DFT results

[rVV10] CrSe2 (R-3m, #166): density of electronic states g(E) within roughly 0.2 eV on either side of the Fermi level = 0.720 states/eV per atom, average Fermi velocity = 2.840 10⁵ m/s, spin polarisation of the electronic states near the Fermi level = 73.62 %, largest local spin magnetic moment μ_spin = 2.503 μ_B
[DFT (PBEsol)] LaCaAuAg (F-43m, #216): V/N = 25 Å3/atom
[DFT (LDA)] WB (Cmcm, #63), same cell size and shape as CrB: density of electronic states g(E) within roughly 0.2 eV on either side of the Fermi level = 0.289 states/eV per atom, average Fermi velocity = 8.696 10⁵ m/s
[DFT (r2SCAN)] Pt5Ga (C2/m, #12): lowest q = 0 optical phonon frequency ν_opt (minus sign if imaginary) = 37.30 1/cm
[hybrid DFT (HSE06)] LaRh2B2O (I4/mmm, #139), +3% shear deformation between [110] and [001] (remark: without LO-TO splitting): maximum zone-center phonon frequency (no LO-TO splitting) = 636 1/cm
[hybrid DFT (HSE06)] CaSnWO6 (P312, #149): effective mass of electrons = 0.75 m₀
[DFT (r2SCAN)] M-YTaO4: lowest q = 0 optical phonon frequency ν_opt (minus sign if imaginary) = 114.7 1/cm
[DFT (PBEsol)] wurtzite InN, +3.6% shear deformation between [1-100] and [11-20]: elastic strain energy = 3.328 meV atom⁻¹, τ = 1.939 GPa
[hybrid DFT (HSE06)] Au3Zn2 (C2/m, #12): calculated E_gap = 0.0 eV
[PET-MAD-S 1.6 (machine-learned potential)] In3AlPAs3 (Pmm2, #25) (remark: without LO-TO splitting): maximum zone-center phonon frequency (no LO-TO splitting) = 381 1/cm
[PET-OMat-S (machine-learned potential)] WCuIrRh (I-4m2, #119) (remark: without LO-TO splitting): maximum zone-center phonon frequency (no LO-TO splitting) = 216 1/cm
[DFT (r2SCAN)] TiTaSi3C5 (P3m1, #156): heat of formation = -0.1 eV atom⁻¹
[DFT (r2SCAN)] CaAgRhH6 (F-43m, #216): calculated E_gap = 2.6 eV
[PBEsol+D3] Al3As2Sb (P3m1): bulk modulus B = 66 GPa
[hybrid DFT (HSE06)] BaRh2GaAs (I4mm, #107), ε_biax = +1% in the (100) plane, all other strains zero: density of electronic states g(E) within roughly 0.2 eV on either side of the Fermi level = 0.206 states/eV per atom, elastic strain energy = 2.073 meV atom⁻¹, mean in-plane stress (negative in compression) = 1.521 GPa
[DFT (r2SCAN)] Hg2ZnSe2Te (I-4m2, #119): lowest q = 0 optical phonon frequency ν_opt (minus sign if imaginary) = 13.78 1/cm
[DFT (r2SCAN)] WPtCd (P4/nmm, #129), ε_biax = +3% in the (001) plane, all other strains zero: calculated E_gap = 0.0 eV
[BEEF-vdW] CaSnSe2 (R-3m): effective mass of electrons = 0.22 m₀
[DFT (PBEsol)] chalcopyrite AgGaS2 (I-42d), -4.5% biaxial strain in the (001) plane (remark: without LO-TO splitting): maximum zone-center phonon frequency (no LO-TO splitting) = 367 1/cm [measured: unstrained AgGaS2 (I-42d): highest zone-centre phonon = 368 cm⁻¹ (a transverse E mode)]
[BEEF-vdW] MnTe2 (P-3m1, #164): heat of formation = -0.2 eV atom⁻¹ [measured: MnTe2 (Pa-3): formation enthalpy = -125.6 kJ/mol]
[DFT (LDA)] Mg4PdTl (I422): density of electronic states g(E) within roughly 0.2 eV on either side of the Fermi level = 0.363 states/eV per atom
[DFT (LDA)] InGaPSb (Cc): heat of formation = -0.2 eV atom⁻¹
[DFT (r2SCAN)] Al6PAs5 (P-4m2, #115): heat of formation = -0.6 eV atom⁻¹
[PET-OMat-S (machine-learned potential)] SrCa2Zn2Ga2 (R-3m, #166): bulk modulus B = 31 GPa